Crystal	Space group	Case	Method	Atomic volume [Å³ per atom]	measured
wurtzite MgSe	-	-	PET-OMat-S (machine-learned potential)	27.0	-
O2 Ru1	P42/mnm	-	r²SCAN	10.4	volume 10.46 Å³/atom (diffraction)
chalcopyrite CuAlS2	-	-	HSE	18.6	volume 18.38 Å³/atom (diffraction)
B1 Ni1 Pd1	P4/nbm	2 + 2 superlattice	GGA-PBEsol	10.1	-